compound	space group	expt.	functional	result
perovskite KMgF3	Pm-3m	shear modulus = 48.75 GPa (cubic perovskite, 293 K, Hill average of single-crystal elastic constants, ultrasonic pulse), Poisson's ratio = 0.234 (perovskite, single crystal, 298 K, Hill average of single-crystal constants, ultrasonic pulse), C11 = 138.5 GPa (298 K, ultrasonic pulse superposition), C12 = 44.1 GPa (298 K, ultrasonic pulse superposition)	HSEsol	isotropic shear modulus 51.0 GPa; isotropic Young's modulus 126 GPa; isotropic Poisson's ratio 0.232; elastic constant C11 150 GPa; elastic constant C12 42.5 GPa; elastic constant C13 42.5 GPa
zinc-blende GaSb	-	shear modulus = 35.4 GPa (zincblende, isotropic polycrystal average), Young's modulus = 76 GPa (sphalerite), Poisson's ratio = 0.3 (sphalerite), C11 = 88.4 GPa (cubic, single crystal), C12 = 40.4 GPa (single crystal, 298 K, adiabatic)	r2SCAN+D4	isotropic shear modulus 35.3 GPa; isotropic Young's modulus 87.3 GPa; isotropic Poisson's ratio 0.238; elastic constant C11 88.7 GPa; elastic constant C12 38.9 GPa; elastic constant C13 38.9 GPa
layered perovskite Sr2RuO4	-	shear modulus = 66.8 GPa (a Voigt average, at room temperature, from the elastic constants, on a single crystal), C11 = 232 GPa (single crystal, 300 K, resonant ultrasound spectroscopy), C12 = 106 GPa (single crystal, 300 K, resonant ultrasound spectroscopy), C13 = 85 GPa (tetragonal layered perovskite, single crystal, 4 K, resonant ultrasound spectroscopy)	DFT-LDA	isotropic shear modulus 73.9 GPa; isotropic Young's modulus 193 GPa; isotropic Poisson's ratio 0.308; elastic constant C11 291 GPa; elastic constant C12 160 GPa; elastic constant C13 82.2 GPa
AlSb	F-43m	shear modulus = 33 GPa (polycrystal, 298 K), Young's modulus = 83 GPa (polycrystal, 298 K), Poisson's ratio = 0.26 (polycrystal, 298 K), C11 = 89.4 GPa (ZnS type, single crystal, adiabatic), C12 = 43.41 GPa (single crystal, 298 K)	HSE06+D3	isotropic shear modulus 33.7 GPa; isotropic Young's modulus 85.5 GPa; isotropic Poisson's ratio 0.270; elastic constant C11 92.5 GPa; elastic constant C12 46.6 GPa; elastic constant C13 46.6 GPa
Nb2CAs MAX phase	-	-	OFR2	isotropic shear modulus 128 GPa; isotropic Young's modulus 321 GPa; isotropic Poisson's ratio 0.255; elastic constant C11 347 GPa; elastic constant C12 123 GPa; elastic constant C13 165 GPa
colquiriite LiCaAlF6	-	Young's modulus = 96 GPa	r2SCAN meta-GGA	isotropic shear modulus 39.0 GPa; isotropic Young's modulus 99.7 GPa; isotropic Poisson's ratio 0.278; elastic constant C11 124 GPa; elastic constant C12 45.9 GPa; elastic constant C13 54.8 GPa
Ta4AlC3 MAX phase	-	shear modulus = 132 GPa, Young's modulus = 324 GPa, Poisson's ratio = 0.23 (β)	revTPSS	isotropic shear modulus 161 GPa; isotropic Young's modulus 398 GPa; isotropic Poisson's ratio 0.234; elastic constant C11 465 GPa; elastic constant C12 156 GPa; elastic constant C13 154 GPa
monticellite (CaMgSiO4)	-	shear modulus = 55.2 GPa (monticellite (olivine), single crystal, 298 K, isotropic average)	BEEF-vdW	isotropic shear modulus 54.3 GPa; isotropic Young's modulus 137 GPa; isotropic Poisson's ratio 0.264; elastic constant C11 143 GPa; elastic constant C12 68.0 GPa; elastic constant C13 51.2 GPa
Ti2AlN MAX phase	-	shear modulus = 112 GPa (ultrasonic pulse echo), Young's modulus = 277 GPa (211 MAX phase), Poisson's ratio = 0.18 (MAX phase, hexagonal)	BEEF-vdW	isotropic shear modulus 119 GPa; isotropic Young's modulus 285 GPa; isotropic Poisson's ratio 0.197; elastic constant C11 311 GPa; elastic constant C12 68.5 GPa; elastic constant C13 90.8 GPa
Eu	Im-3m	Eu (bcc, Im-3m): shear modulus = 7.9 GPa (300 K), Young's modulus = 18.2 GPa (298 K), Poisson's ratio = 0.152	HSE06+D3	isotropic shear modulus 10.8 GPa; isotropic Young's modulus 25.7 GPa; isotropic Poisson's ratio 0.193
α-Hf	-	shear modulus = 55.8 GPa (hcp), Young's modulus = 138 GPa (hcp), Poisson's ratio = 0.28 (polycrystal average from elastic constants), C11 = 181.1 GPa (α, hcp, single crystal, 298 K, adiabatic), C12 = 77.2 GPa (single crystal, 300 K), C13 = 66.1 GPa (single crystal, 300 K)	DFT (PBEsol)	isotropic shear modulus 56.4 GPa; isotropic Young's modulus 145 GPa; isotropic Poisson's ratio 0.287; elastic constant C11 188 GPa; elastic constant C12 73.6 GPa; elastic constant C13 73.3 GPa
Rb2CuCl4	Cmce	-	r2SCAN+U+rVV10	isotropic shear modulus 9.01 GPa; isotropic Young's modulus 23.7 GPa; isotropic Poisson's ratio 0.317; elastic constant C11 50.4 GPa; elastic constant C12 13.5 GPa; elastic constant C13 13.5 GPa
uvarovite garnet Ca3Cr2Si3O12	-	shear modulus = 92 GPa (uvarovite garnet), C11 = 304 GPa (uvarovite, garnet, single crystal, 298 K), C12 = 91 GPa (uvarovite, garnet, single crystal, 298 K)	vdW-DF2	isotropic shear modulus 84.8 GPa; isotropic Young's modulus 212 GPa; isotropic Poisson's ratio 0.248; elastic constant C11 270 GPa; elastic constant C12 74.6 GPa; elastic constant C13 74.6 GPa
NdScO3	Pnma	-	r2SCAN+D3	isotropic shear modulus 89.9 GPa; isotropic Young's modulus 231 GPa; isotropic Poisson's ratio 0.284; elastic constant C11 292 GPa; elastic constant C12 118 GPa; elastic constant C13 135 GPa
rock-salt KCl	-	shear modulus = 10.2 GPa (polycrystal, 99% dense), Young's modulus = 24 GPa (298 K, forged single crystal), Poisson's ratio = 0.27 (sylvite), C11 = 40 GPa (NaCl type, single crystal), C12 = 6.9 GPa (295 K)	BLYP	isotropic shear modulus 8.90 GPa; isotropic Young's modulus 22.3 GPa; isotropic Poisson's ratio 0.251; elastic constant C11 32.3 GPa; elastic constant C12 6.2 GPa; elastic constant C13 6.2 GPa
pyrope (Mg3Al2Si3O12)	-	shear modulus = 89.6 GPa (pyrope), Poisson's ratio = 0.274 (295 K, Voigt-Reuss-Hill average of measured elastic constants), C11 = 295 GPa (pyrope, garnet, single crystal, 298 K), C12 = 111 GPa (pyrope, single crystal, 298 K, adiabatic)	vdW-DF-cx	isotropic shear modulus 89.4 GPa; isotropic Young's modulus 227 GPa; isotropic Poisson's ratio 0.271; elastic constant C11 286 GPa; elastic constant C12 105 GPa; elastic constant C13 105 GPa